Calculated properties

K3MoOHS4 in No. 31 by HSE => calculated band-gap energy 2.79 eV
NaPb2SbS4 in Cm by HSE => calculated band-gap energy 1.56 eV
Ag3PS4 in Pmn21 by DD-r²SCANH with spin-orbit coupling => calculated band-gap energy 2.55 eV [measured: optical gap 2.43 eV (at room temperature, by diffuse reflectance)]
KNa(N3)2 in No. 67 by r²SCAN => calculated band-gap energy 4.42 eV